{"compound": "trigonal Te (tellurium)", "space_group": "P3_121", "system": "under uniaxial strain of +0.5% in the [0001] direction", "method": "PBEsol", "remark": "doubtful: it relaxed to a cell whose proportions differ from the given one's by over 8%", "energy relative to the unstrained cell [meV/atom]": 0.134, "uniaxial stress, positive in tension [GPa]": 0.277}
{"compound": "MgHgS2", "space_group": "P3m1", "system": "+2.25% uniaxial strain along [1-100]", "method": "PET-OMAD-S (machine-learned potential)", "energy relative to the unstrained cell [meV/atom]": 1.676, "uniaxial stress, positive in tension [GPa]": 1.018}
{"compound": "cubic Nb6VAl", "space_group": "Pm-3", "method": "PET-MAD-S 1.6 (machine-learned potential)", "lowest optical phonon at the zone centre (negative if imaginary) [cm⁻¹]": 104.4}
{"compound": "CaAuNiGe2", "space_group": "I-4m2", "method": "PBEsol", "formation energy [eV per atom]": -0.5}
{"compound": "tetragonal Ba2RuAgC", "space_group": "P4/mmm", "method": "PBEsol", "remark": "doubtful", "density of states within about 0.2 eV of the Fermi level [states/eV per atom]": 0.597}
{"compound": "rhombohedral TaHfC2", "space_group": "R3m", "method": "r2SCAN", "phonon-limited resistivity at 300 K [μΩ cm]": 54}
{"compound": "monoclinic ordered Al0.75Ga0.25Te0.25Se0.5S0.25", "space_group": "Pm", "method": "rVV10", "bulk modulus [GPa]": 29}
{"compound": "Cd6S5Se", "space_group": "P31m", "method": "r2SCAN+D3(BJ)", "formation energy [eV per atom]": -0.8}
{"compound": "monoclinic BaCuBSe3", "space_group": "C2/m", "system": "at p = 6 GPa", "method": "HSE06", "volume [Å³ per atom]": 22}
{"compound": "hexagonal CaTe (calcium monotelluride)", "space_group": "P6_3/mmc", "system": "under uniaxial strain of +1.5% in the [1-100] direction", "method": "HSE06", "calculated band gap [eV]": 2.4, "observed": "unstrained CaTe (Fm-3m): optical gap = 4.1 eV"}
{"compound": "tetragonal SrLiZn", "space_group": "P4/nmm", "method": "r2SCAN", "calculated band gap [eV]": 0.0}
{"compound": "cubic Li3Ga", "space_group": "Fm-3m", "system": "at p = 3 GPa", "method": "r2SCAN", "lattice constant a [Å]": 6.151, "density [g/cm³]": 2.584, "mean distance to the nearest neighbour [Å]": 2.663, "mean distance from the Ga site to its 8 nearest neighbours [Å]": 2.663}
{"compound": "TeS2", "space_group": "R-3m", "method": "r2SCAN+rVV10", "lattice constant a [Å]": 3.794, "lattice constant c [Å]": 18.00, "density [g/cm³]": 4.255, "mean distance to the nearest neighbour [Å]": 2.681, "mean distance from Te to its 6 nearest neighbours [Å]": 2.681}
{"compound": "WCo2Ni", "space_group": "P4/mmm", "method": "r2SCAN", "volume [Å³ per atom]": 11}
{"compound": "ScAl4N5", "space_group": "I-4m2", "method": "MS-PBEl", "electron effective mass [electron masses]": 0.48}
{"compound": "cubic ordered Zr0.5Hf0.5Zn2", "space_group": "F-43m", "system": "in the unit cell of ZrTiZn4", "method": "HSE06", "remark": "without LO-TO splitting", "highest zone-center phonon [cm⁻¹]": 290}
{"compound": "orthorhombic La2CuZnSi2", "space_group": "Amm2", "method": "HSE06", "calculated band gap [eV]": 0.0}
{"compound": "rhombohedral NiGeSb", "space_group": "R-3m", "method": "r2SCAN", "calculated band gap [eV]": 0.0}
{"compound": "rhombohedral ordered In0.5Al0.5N", "space_group": "R3m", "system": "(10-10) plane strained biaxially by +1.6%", "method": "DD-RSH-CAM", "calculated band gap [eV]": 1.8, "observed": "In0.5Al0.5N (alloy, wurtzite, P63mc): optical gap = 2.56 eV (film, sputtered on sapphire, degenerate n-type 10^20-10^21 cm-3, Burstein-Moss shifted)"}
{"compound": "orthorhombic MgCuAl", "space_group": "Cmcm", "method": "GAM", "remark": "doubtful: it relaxed to a cell whose proportions differ from the given one's by over 8%", "formation energy [eV per atom]": 0.0}
{"compound": "monoclinic ordered Ba0.5Sr0.5LaSe3", "space_group": "Cm", "method": "HSE12+SOC", "calculated smallest direct gap [eV]": 3.392}
{"compound": "hexagonal Mg3Rh2PdIn3", "space_group": "P-62m", "method": "MS2", "density of states within about 0.2 eV of the Fermi level [states/eV per atom]": 0.427}
{"compound": "hexagonal ScGaAlN3", "space_group": "P6_3mc", "method": "PET-MAD-S 1.6 (machine-learned potential)", "remark": "without LO-TO splitting", "highest zone-center phonon [cm⁻¹]": 768}
{"compound": "HfSiO4", "space_group": "I41/amd", "system": "+3% biaxial strain in the (001) plane", "method": "optB88-vdW", "volume [Å³ per atom]": 11, "observed": "unstrained HfSiO4 (I41/amd): volume = 10.73 Å³/atom (diffraction)"}
{"compound": "Ba3Sr", "space_group": "I4/mmm", "method": "rMS-RPBEl", "volume [Å³ per atom]": 68}
{"compound": "RuPtP", "space_group": "F-43m", "method": "r2SCAN", "bulk modulus [GPa]": 255}
{"compound": "tetragonal NiSn4", "space_group": "I4/mmm", "system": "(001) plane strained biaxially by -2.4%", "method": "PBEsol", "volume [Å³ per atom]": 22}
{"compound": "rhombohedral Ga2AlBAs4", "space_group": "R3m", "method": "rMS-RPBEl", "volume [Å³ per atom]": 21}
{"compound": "monoclinic ordered ZnTe0.25S0.75", "space_group": "Pm", "method": "rVV10", "remark": "doubtful: the cells may differ in a second way, such as a distortion that only some of them made, so their differences needn't come from the stated change", "calculated smallest direct gap [eV]": 0.676}
{"compound": "MnRe3Ga4Si4", "space_group": "I4mm", "method": "PBEsol", "volume [Å³ per atom]": 13}
{"compound": "tetragonal V4GaPb", "space_group": "P4/mmm", "method": "SevenNet-l3i5 (machine-learned potential)", "bulk modulus [GPa]": 162}
{"compound": "cubic NaAg3SnSe4", "space_group": "P-43m", "method": "MS1", "formation energy [eV per atom]": -0.2}